## triclinic SnGe$_{2}$C$_{3}$Si$_{2}$ (P1), (001) biaxial strain, ε$_{∥}$ = +2.4%, ε$_{⊥}$ = 0
HSE results
theoretical minimum direct energy gap: 0.561 eV
strain-induced change in total energy: 16.88 meV atom⁻¹
mean in-plane stress (negative in compression): 7.611 GPa

## Cu8In2SnPbSb4 (Cmmm), on the lattice of Au8In2SnPbSb4
HSE results
electronic DOS in a window of about ±0.4 eV centered on the Fermi energy: 0.455 states/eV per atom

## monoclinic Ta$_{2}$ZnBr$_{6}$ (C2/m)
r²SCAN+D3(BJ) results
electronic DOS in a window of about ±0.2 eV centered on the Fermi energy: 0.254 states/eV per atom

## BaSrCl4 (P4/mmm), +0.8% biaxial strain in the (110) plane
r²SCAN results
remark: doubtful
m$_{e}$*: 0.55 m_0

## H4MnSb3NS6 (R3), on the lattice of H4MnAs3NS6
HSE results
magnetization M: 0.3 μB per atom

## orthorhombic Zr$_{3}$Rh$_{2}$PdAlIn$_{2}$ (Amm2), -1% (001) biaxial strain
HSE results
volume: 18 Å^3/atom

## monoclinic Sn$_{5}$STe$_{4}$ (C2/m)
PET-MAD-S 1.6 (machine-learned potential) results
volume: 31 Å^3/atom

## Cu2NiSnO4 (P2/m), spins parallel
GGA-PBEsol results
largest local magnetic moment (spin contribution): 1.498 μ_B

## orthorhombic MgNi$_{2}$O$_{5}$ (Cmcm), NSP calculation
r²SCAN results
a-axis lattice constant: 3.630 Å
unit-cell edge length b: 10.62 Å
lattice parameter c: 10.36 Å
ρ: 3.689 g/cc
mean nearest-neighbour (NN) spacing: 1.750 Å

## trigonal PdIr$_{6}$Sn$_{4}$ (P3m1)
GAM results
electronic DOS in a window of about ±0.4 eV centered on the Fermi energy: 0.686 states/eV per atom

## VHf2SeS5 (Cm)
rVV10 results
minimum distance from V to its nearest neighbors: 2.423 Å
distance from V to its farthest first-shell neighbor: 2.525 Å

## orthorhombic FeCo$_{4}$Cu$_{3}$ (Pmmm), +2% (100) biaxial strain
r²SCAN results
magnetization M: 1.3 μB per atom

## zinc telluride
HSE results
theoretical bandgap energy: 2.3 eV
measured: band gap 2.39 eV (2 K)

## tetragonal Cd$_{2}$NF (I4$_{1}$/amd)
r²SCAN results
ρ: 7.268 g/cc
mean nearest-neighbour (NN) spacing: 2.348 Å
a-axis lattice constant: 4.636 Å
average Cd-site bond length (5 nearest neighbors): 2.352 Å

## monoclinic Sr$_{4}$Hf$_{3}$TiO$_{11}$ (Pm)
MACE-MPA-0 (machine-learned potential) results
formation energy: -3.3 eV per atom

## orthorhombic Sr$_{4}$Pt$_{3}$P (Pmm2)
LDA results
volume: 25 Å^3/atom

## monoclinic Sr$_{2}$Bi$_{2}$O$_{2}$Se$_{3}$ (C2/m), +3% (001) biaxial strain
r²SCAN results
remark: doubtful
m$_{e}$*: 0.31 m_0

## tetragonal Sc$_{5}$RhPd$_{4}$ (P4/mmm)
r²SCAN results
volume: 18 Å^3/atom

## monoclinic Tl$_{2}$CuMnCl$_{6}$ (C2/m), FM configuration
LDA results
largest local magnetic moment (spin contribution): 3.586 μ_B

## triclinic C$_{6}$H$_{12}$N$_{2}$PdS$_{4}$ (P$\bar{1}$)
rVV10 results
remark: doubtful
m$_{e}$*: 5.28 m_0

## picotpaulite (Fe$_{2}$TlS$_{3}$)
r²SCAN results
remark: doubtful: it includes the strain energy of another functional's geometry
formation energy: -0.3 eV per atom

## tetragonal Ba$_{2}$Y$_{2}$Sn$_{2}$O (I4/mmm)
r²SCAN results
volume: 31 Å^3/atom

## orthorhombic Ba$_{5}$SrTi$_{4}$O$_{14}$ (Amm2)
r²SCAN results
a-axis lattice constant: 5.647 Å
unit-cell edge length b: 5.647 Å
lattice parameter c: 21.18 Å
ρ: 5.852 g/cc
mean nearest-neighbour (NN) spacing: 2.164 Å
minimum distance from Sr to its nearest neighbors: 2.640 Å

## monoclinic InGaAlSb$_{3}$ (Cm), -3% strain applied along the [001] axis
SevenNet-0 (machine-learned potential) results
remark: without LO-TO splitting
highest Γ-point phonon frequency: 282 1/cm